CdI2-type VCl2 (P-3m1) by revPBE (remark: it relaxed far from the starting structure) → lattice constant a 3.610 Å, lattice constant c 8.044 Å; vs expt.: a = 3.6 Å
cubic HoRh$_{2}$ (Fd-3m) by DFT (PBE) → lattice constant a 7.520 Å; vs expt.: a = 7.426 Å (C15 Cu2Mg type)
alpha-ThSi2-type LaSi$_{2}$ by HSE06 hybrid DFT → lattice constant a 4.271 Å, lattice constant c 14.006 Å; vs expt.: a = 4.31 Å
cubic Pd$_{2}$ZrGa (Fm-3m) by vdW-DF3-opt2 → lattice constant a 6.414 Å; vs expt.: a = 6.375 Å (polycrystal, powder XRD)
B2 RuAl by PBE+D3 → lattice constant a 2.973 Å; vs expt.: a = 2.992 Å (diffraction)
Nb5Ge3 (I4/mcm) by r²SCAN-L → lattice constant a 10.195 Å, lattice constant c 5.149 Å; vs expt.: a = 10.146, c = 5.136 Å (W5Si3 type)
defect chalcopyrite ZnGa$_{2}$S$_{4}$ by rVV10 → lattice constant a 5.342 Å, lattice constant c 10.497 Å; vs expt.: a = 5.274, c = 10.44 Å (defect chalcopyrite, 298 K, structure assignment uncertain)
orthorhombic BaZn$_{2}$As$_{2}$ by DFT (PBE) → lattice constant a 10.118 Å, lattice constant b 4.289 Å, lattice constant c 10.957 Å; vs expt.: a = 10.01, b = 4.246, c = 10.91 Å (diffraction, on the paper's own axes)
scheelite SrWO4 (I41/a) by vdW-DF3-opt2 → lattice constant a 5.421 Å, lattice constant c 11.920 Å; vs expt.: a = 5.417, c = 11.956 Å (scheelite, powder, XRD Rietveld refinement)
CsCl-type CsAu (Pm-3m) by SCAN → lattice constant a 4.255 Å; vs expt.: a = 4.258 Å (single crystal, single-crystal structure refinement)
monoclinic K$_{3}$YF$_{6}$ by DFT (PBE) → lattice constant a 6.401 Å, lattice constant b 6.644 Å, lattice constant c 11.113 Å, cell angle β 124.39 degrees; vs expt.: a = 6.338, b = 6.543 Å (single crystal, single-crystal X-ray diffraction, on the paper's own axes)
orthorhombic Cr$_{3}$C$_{2}$ (Pnma) by DFT (PBEsol) → lattice constant a 5.425 Å, lattice constant b 2.762 Å, lattice constant c 11.356 Å; vs expt.: a = 5.53 Å (oP20, on the paper's own axes)